## Al5GaN6 (space group P31m)
DFT-r2SCAN results
static relative permittivity: 8.4

## bütschliite K2CaC2O6, -1.5% biaxial strain in (0001), no Poisson relaxation
DFT-PBE results
static relative permittivity: 6.8

## cubic strontium fluoride (space group Fm-3m), -1.2% isotropic strain within the (110) plane
DFT-PBEsol results
static relative permittivity: 6.9
measured: unstrained SrF2 (Fm-3m): static permittivity 6.5 (300 K, 500 Hz to 100 GHz)

## RbInTe2 (space group I4/mcm)
DFT-PBEsol results
static relative permittivity: 10.9

## aluminum nitride, +3.6% isotropic strain within the (0001) plane
PBE+D4 results
static relative permittivity: 9.3
measured: unstrained AlN (P63mc): static permittivity 8.7 (ceramic, 298 K, at 1 kHz)

## Zn5S2SeTe2 (space group I-4m2)
DFT-PBE results
remark: doubtful
static relative permittivity: 11.4

## Ag2H6SeSO10 (space group P1)
DFT-PBEsol results
static relative permittivity: 7.6

## RbNaHI (space group P4mm), +1% uniaxial strain along [001]
DFT-PBE results
static relative permittivity: 8.2

## K3PS2Se2 (space group Fmm2)
DFT-PBE results
static relative permittivity: 8.0

## InGaAl2N4 (space group P3m1)
DFT-PBE results
remark: doubtful
static relative permittivity: 10.5

## NaAgCl2 (space group P4/mmm)
DFT-PBEsol results
static relative permittivity: 9.5

## GaAlP2 (space group Pmc2_1), [001] axis strained uniaxially by -1.2%
DFT-PBEsol results
static relative permittivity: 11.5

## cubic potassium hexafluorosilicate (space group Fm-3m), +3% isotropic strain within the (001) plane
DFT-PBE results
static relative permittivity: 7.5

## RbBr (space group Pm-3m), +2% biaxial strain in the (001) plane, other dimensions held
PBEsol+D3(BJ) results
static relative permittivity: 7.2
measured: unstrained RbBr (Fm-3m): static permittivity 4.51 (4.2 K)

## 4H-silicon carbide, +1% isotropic strain within the (11-20) plane
DFT-PBEsol results
static relative permittivity: 10.7
measured: unstrained SiC (4H, P63mc): static permittivity 10

## CsCNS (space group Pnma), +2.4% shear, axes [010] and [001]
DFT-PBEsol results
static relative permittivity: 6.0